Computed values

* tetragonal Bi2O2Te [#139], H_O center, 10% H doping: DFT-r2SCAN (remark: doubtful: this method may have relaxed the cell to another structure than the given one) DOS near E_F (about ±0.4 eV) 0.181 states/eV per atom
* CoMg4 [Pm-3m]: PET-OMat-S (machine-learned potential) Hill-averaged Poisson ratio 0.395
* hexagonal TiPdGe [#186], (11-20) surface, 8.4 Å thick: DFT (LDA) DOS near E_F (about ±0.2 eV) 0.771 states/eV per atom
* orthorhombic BaSeS [#63], V_Se^× center, pure-element reservoirs, 30-atom supercell: MACE-MPA-0+D3(BJ) (machine-learned potential) defect formation enthalpy ΔH_f 0.2 eV
* rhombohedral ZnO [#160], (11-20) surface, 8.1 Å thick: DFT-r2SCAN electron affinity χ 4.4 eV [measured: ZnO (P63mc): electron affinity 4.38 eV ((11-20) face)]
* monoclinic RbMgAuTe2 [#12], Rb_Au^× center, periodic cell with 30 atoms: DFT-r2SCAN avg. 1NN radial relaxation around the defect (+ outward, − inward) 0.740 Å, maximum host-atom displacement 0.831 Å
* Pt5NiAs [Pmmm], Sb substituting for As, 1 in 4: HISS (remark: doubtful: the run may have ended in a false, metastable or unconverged electronic or spin state) DOS near E_F (about ±0.4 eV) 0.324 states/eV per atom, net magnetic moment of the simulation cell (spin only) 0.020 μ_B, largest local magnetic moment (spin contribution) 1.689 μ_B
* rhombohedral AuInO2 [#166], Au_i^× center, periodic cell with 28 atoms: DFT-r2SCAN DOS near E_F (about ±0.4 eV) 0.073 states/eV per atom